Crystal; Space group; Case; Theory; Result; expt.
tetragonal La11Cr4ThN20; No. 89; -; r2SCAN; energy of formation -1.4 eV/atom; -
monoclinic Be3TeSe2; No. 9; -; r2SCAN+rVV10; energy of formation -0.8 eV/atom; -
orthorhombic CaGe2O5; No. 61; -; r2SCAN; volume 11 Å³/atom; CaGe2O5 (P1): volume 11.28 Å³/atom (diffraction)
orthorhombic LaSc3O5; No. 63; (131) surface; r2SCAN; surface energy 1.0 J/m2; -
rhombohedral Mg2Sn2P2Te; No. 166; -; r2SCAN+rVV10; volume 25 Å³/atom; -
cubic Co4AgSb12; No. 204; -; r2SCAN; net moment 0.0 μB/atom; -
dolomite (CaMg(CO3)2); -; -; PBEsol ΔSCF, scaled to measurement; estimated energy of Ce³⁺'s lowest 4f-5d absorption 4.01 eV; -
Ag2WS4; I-42m; elements: metals; r2SCAN+rVV10; energy of the cheapest swap of two unlike atoms 2.74 eV; -
monoclinic ordered Zn2Ga0.5Al0.5AsSe2; No. 3; -; r2SCAN; energy of formation -0.7 eV/atom; -
triclinic NaZn5V5O17(SO4); No. 1; -; r2SCANh; "density 3.84 g/cm³; energy above competing phases 37 meV/atom"; -
RhIrP; P42/mmc; -; r2SCAN; bulk modulus 275 GPa; -
orthorhombic PdTe4; No. 53; -; r2SCAN+rVV10; volume 28 Å³/atom; -
cubic Ba8Ru4TaW3O24; No. 221; -; r2SCAN; bulk modulus 174 GPa; -
tetragonal Ta2S; No. 129; -; vdW-DF3-opt2; net moment 0.0 μB/atom; -
rhombohedral Ba5Ru2O9I2; No. 166; -; r2SCAN+rVV10; calculated band gap 1.3 eV; -
Co3Ga4; I-4m2; -; r2SCAN; volume 13 Å³/atom; -